Ba2Ho(BO3)2Cl (P21/m): calculated and measured properties

### Volume
| source | value | notes |
|---|---|---|
| lab | 15.98 Å³/atom | diffraction |
| r²SCAN | 15.88 Å³/atom | calculated |
| r²SCAN+rVV10 | 15.66 Å³/atom | calculated |